caesium silver bismuth chloride double perovskite in Fm-3m, under biaxial strain of -1.5% in the (001) plane by SCAN+rVV10 => conduction-band effective mass 0.37 m_e
H3Se2 in P1, under an applied pressure of 1 GPa by rev-vdW-DF2 => conduction-band effective mass 0.38 m_e
SrMgTi2N4 in P4mm by WC (remark: doubtful) => conduction-band effective mass 0.23 m_e
Pb5Sn2Te7 in Immm by r²SCAN (remark: doubtful) => conduction-band effective mass 0.14 m_e
Ga2O3 in Pnma by rev-vdW-DF2 => conduction-band effective mass 0.24 m_e [observed: Ga2O3 (beta, monoclinic, C2/m): electron mass 0.28 m_e]
WMoSSe3 in C2/m by r2SCAN+D3(BJ) (remark: doubtful) => conduction-band effective mass 0.56 m_e
Ag3CuY4Te8 in P-4 by r²SCAN => conduction-band effective mass 1.05 m_e
MgZnAg4Si2S8 in Amm2 by SOGGA11 => conduction-band effective mass 0.24 m_e
BaPd2S4 in P21/m, +0.8% biaxial strain in the (001) plane by r²SCAN => conduction-band effective mass 0.94 m_e
A-type Y2O3 in P-3m1, -2% uniaxial strain along [11-20] by HSE06 => conduction-band effective mass 0.76 m_e
Pb4STe3 in R-3m, under biaxial strain of +1.5% in the (0001) plane by PBEsol => conduction-band effective mass 0.28 m_e
Cd5Mg2S6Se in R3m by PBEsol => conduction-band effective mass 0.15 m_e
Rb2CuCl3 in I4/mmm by HSEsol => conduction-band effective mass 0.45 m_e
Mg5S4Te in I-4 by LDA => conduction-band effective mass 0.22 m_e
GeTiO3 in P4mm, under an applied pressure of 4 GPa by AM05 (remark: doubtful) => conduction-band effective mass 1.07 m_e
MgAl2GeO6 in P-3m1, under biaxial strain of -2.4% in the (0001) plane by rev-vdW-DF2 (remark: doubtful: the gap is so narrow that the bands may be inverted) => conduction-band effective mass 0.44 m_e
C6H8O4 in P1, under an applied pressure of 3 GPa by rVV10 (remark: doubtful) => conduction-band effective mass 2.40 m_e
Sr2ZrTiO6 in C2/m by HSE06 => conduction-band effective mass 0.68 m_e
Li2CdSTe in P3m1, +4.5% biaxial strain parallel to (0001), zero out-of-plane strain by PBEsol => conduction-band effective mass 0.14 m_e
KOsAlH6 in P312 by PBEsol => conduction-band effective mass 0.89 m_e
Be2Zn2STe3 in Pmm2, under an applied pressure of 1 GPa by mBJ => conduction-band effective mass 0.44 m_e
KMg4PAs2 in P4/mmm, under an applied pressure of 1 GPa by GLLB-SC (remark: doubtful) => conduction-band effective mass 0.38 m_e
MgSiCl6 in R-3 by r2SCAN-L => conduction-band effective mass 0.84 m_e
AgAsF4 in Pmn21 by r²SCAN => conduction-band effective mass 0.78 m_e
C14N2H6SeO in P1 by r2SCAN+D3(BJ) (remark: doubtful) => conduction-band effective mass 0.48 m_e
C12H8AuN5O3 in C2 by r2SCAN+D3(BJ) => conduction-band effective mass 3.91 m_e
MgAu2SiS4 in I-42m by r²SCAN => conduction-band effective mass 0.17 m_e
MgCd2Zn4Te7 in R3m by r²SCAN => conduction-band effective mass 0.12 m_e
LiCuZnHfS4 in P222, uniaxially strained by +2% along [010], zero transverse strain by TPSS => conduction-band effective mass 0.52 m_e
C6Cl2N2S4 in P21/c, under an applied pressure of 2 GPa by LDA => conduction-band effective mass 1.21 m_e
ScGa5B2N8 in P3m1, lattice fixed to that of ScAl5B2N8 by r²SCAN => conduction-band effective mass 0.80 m_e
sulfur(VI) oxide (SO3) in P-421c, under an applied pressure of 2 GPa by r2SCAN+D3(BJ) => conduction-band effective mass 0.74 m_e